Computed values

When rhombohedral Ge3Si2 in R-3m, No. 166 (under biaxial strain of +1.2% in the (0001) plane) is calculated with GFN1-xTB (tight binding), the volume is 24 Å³/atom. When BiAuNAs in R3m (at 3 GPa) is calculated with MACE-MPA-0 (machine-learned potential), the volume is 21 Å³/atom. We ran GGA-PBEsol on tetragonal Mn6SiSnC2 in P4/mmm, No. 123 (under biaxial strain of +1.2% in the (001) plane) and found that its volume is 11 Å³/atom. When monoclinic InAlO3 in C2/m, No. 12 is calculated with MACE-MPA-0 (machine-learned potential), the volume is 12 Å³/atom. We ran r²SCAN on trigonal Zn2SSe in P3m1, No. 156 and found that its volume is 21 Å³/atom. When CuPt-ordered In2AsSb in R3m is calculated with GGA-PBEsol, the volume is 31 Å³/atom. When Li3ZnSn in R3m (+3.6% uniaxial strain along [0001]) is calculated with GGA-PBE, the volume is 18 Å³/atom. We ran rigid-ion Morse (force field) on monoclinic Sn3SiO8 in P2, No. 3 (uniaxially strained by +2% along [100]) and found that its volume is 11 Å³/atom. We ran GGA-PBEsol on monoclinic AsGa3N2Sb2 in Cm, No. 8 and found that its volume is 18 Å³/atom. When orthorhombic Fe2RhNi5 in Pmmm, No. 47 is calculated with SevenNet-0 (machine-learned potential), the volume is 12 Å³/atom. We ran PET-OMat-S (machine-learned potential) on rhombohedral SnAl2ZrO6 in R32, No. 155 (at a pressure of 4.5 GPa) and found that its volume is 10 Å³/atom. When alpha-HAlO2 is calculated with GGA-PBE, the volume is 8 Å³/atom. In experiments on it, the volume is 7.38 Å³/atom (diffraction). We ran PBE+rVV10L on wurtzite cadmium sulfide and found that its volume is 26 Å³/atom. In the lab, it shows a volume of 25.12 Å³/atom (diffraction). We ran LDA on rhombohedral Sn2NCl in R-3m, No. 166 and found that its volume is 19 Å³/atom. When L12 Au3Ni in Pm-3m, No. 221 (at a pressure of 6 GPa) is calculated with GGA-PBE, the volume is 16 Å³/atom. We ran GGA-PBE on tetragonal ZrO2 (zirconia) in P4_2/nmc, No. 137 (under biaxial strain of +1% in the (001) plane) and found that its volume is 12 Å³/atom. In the lab, unstrained ZrO2 (P42/nmc) shows a volume of 11.16 Å³/atom (diffraction). When rhombohedral YAlO3 (yttrium orthoaluminate) in R-3c, No. 167 (under biaxial strain of +1% in the (0001) plane) is calculated with MACE-MPA-0 (machine-learned potential), the volume is 11 Å³/atom. When unstrained YAlO3 (P63/mmc) is measured, the volume is 12.34 Å³/atom (diffraction). When WMo3S8 in P-6m2 (+1% biaxial strain in the (0001) plane) is calculated with GFN1-xTB (tight binding) (remark: doubtful: it relaxed to a cell whose proportions differ from the given one's by over 8%), the volume is 18 Å³/atom. When W2Mo2Se7Te in Pm is calculated with optB88-vdW, the volume is 22 Å³/atom. We ran GGA-PBE on cubic IrSn2 in Fm-3m, No. 225 and found that its volume is 22 Å³/atom. In experiments on it, the volume is 21.22 Å³/atom (diffraction). We ran LDA on rhombohedral MgZnO2 in R-3m, No. 166 and found that its volume is 9 Å³/atom. When orthorhombic Sc4AlN5 in Immm, No. 71 (under biaxial strain of +3% in the (001) plane) is calculated with r²SCAN, the volume is 11 Å³/atom. When cubic GeS (germanium monosulfide) in F-43m, No. 216 is calculated with rev-vdW-DF2, the volume is 28 Å³/atom. When GeS (Pnma) is measured, the volume is 20.48 Å³/atom (diffraction). When trigonal ZnHgS2 in P3m1, No. 156 is calculated with Stillinger-Weber (force field), the volume is 22 Å³/atom.